Computed values

ordered CaS0.2Te0.8 (space group I-4m2); DFT-PBEsol; volume per atom 36.8 Å³/atom
AgCd (space group P4/mmm); DFT-r2SCAN; volume per atom 18.7 Å³/atom; vs lab value: AgCd (Pm-3m): volume = 18.46 Å³/atom (diffraction)
SnSi4C (space group Imm2), at 4 GPa; DFT-r2SCAN; volume per atom 17.9 Å³/atom
Cu2CdGeTe4 (space group I-42m); DFT (LDA); volume per atom 27.6 Å³/atom
TaW2Ga (space group P4/mmm); PET-OMAD-S (machine-learned potential); volume per atom 15.8 Å³/atom
SbVO4 (space group I4_1/amd); DFT-PBEsol; volume per atom 13.4 Å³/atom
Ga4PAs2Sb (space group I-4); r2SCAN+rVV10; volume per atom 23.2 Å³/atom
HfW2N2 (space group Immm); MS-B86bl; volume per atom 11.9 Å³/atom
blue gold (AuIn2); DFT (LDA); volume per atom 22.7 Å³/atom; vs lab value: volume = 22.91 Å³/atom (diffraction)
SiGe7 (space group P-4m2); GFN1-xTB (tight binding); volume per atom 24.0 Å³/atom
Al2NP (space group R3m), -4.5% biaxial strain in the (0001) plane; DFT-HSE06; volume per atom 13.9 Å³/atom
Ga2IClBr4 (space group P1); r2SCAN+D3(BJ); volume per atom 28.8 Å³/atom